rVV10 run on C4H12Si in #62, under an applied pressure of 2 GPa finished: V/N = 7.8 Å^3/atom
PBEsol run on Tl4MnSnF12 in #166, under an applied pressure of 8 GPa finished: V/N = 14.1 Å^3/atom
optB88-vdW run on Mg3HgS4 in #215 finished: V/N = 23.7 Å^3/atom
r2SCAN run on anosovite-type Ta3N5, uniaxially strained by +1.5% along [001] finished: V/N = 12.9 Å^3/atom [observed: unstrained Ta3N5 (Cmcm): volume = 12.82 Å³/atom (diffraction)]
PBEsol run on ZrV3O6 in #148 finished: V/N = 11.8 Å^3/atom
BEEF-vdW run on Ti2TaIr in #40 finished: V/N = 16.2 Å^3/atom
PBEsol run on LaYPt4Ni6 in #71, spin polarization neglected finished: V/N = 15.4 Å^3/atom
PBEsol run on MgZn3Hg2Te6 in #5, -1.6% biaxial strain parallel to (001) finished: V/N = 30.5 Å^3/atom
r2SCAN run on La2Hf2O5Se2 in #139, -0.75% biaxial strain parallel to (001) finished: V/N = 18.3 Å^3/atom
r2SCAN run on W2CoRh in P1, P1 order with 67% unlike pairs finished: V/N = 13.8 Å^3/atom
r2SCAN run on KCd2Hg2As3 in R-3m finished: V/N = 27.1 Å^3/atom
PBEsol run on Hf3FeIr2 in P4/mmm, -1.2% biaxial strain in the (001) plane finished: V/N = 16.3 Å^3/atom
r2SCAN run on Pd5Zn3 in #65 finished: V/N = 14.3 Å^3/atom
TM run on YRh2B2C in #139, under an applied pressure of 5 GPa finished: V/N = 11.9 Å^3/atom
r2SCAN run on Ba2BiTaO6 in #38 finished: V/N = 16.9 Å^3/atom
PET-MAD-S 1.6 (machine-learned potential) run on Ga4Al3P2As5 in #44, under an applied pressure of 2 GPa finished: V/N = 21.5 Å^3/atom
PBEsol run on GaAl2N3 in Amm2 finished: V/N = 10.2 Å^3/atom
LDA run on MgCd3STe3 in #160 finished: V/N = 30.8 Å^3/atom
HSE06 run on Cd4Zn2S3Te3 in Cm finished: V/N = 28.0 Å^3/atom
PBEsol run on TaPt3 in #225 finished: V/N = 15.7 Å^3/atom [observed: TaPt3 (Pmmn): volume = 15.39 Å³/atom (diffraction)]
PBEsol run on FeTe in #194 finished: V/N = 17.4 Å^3/atom [observed: volume = 17.67 Å³/atom (diffraction)]
r2SCAN run on Nb2Fe3Pt3 in Pmmm finished: V/N = 14.3 Å^3/atom
PET-OMat-S+D3(BJ) (machine-learned potential) run on Cs2UO4 in I4/mmm, +2.25% biaxial strain in the (001) plane finished: V/N = 21.3 Å^3/atom
PBEsol run on 4H-GeC, uniaxially strained by -3% along [0001] finished: V/N = 11.6 Å^3/atom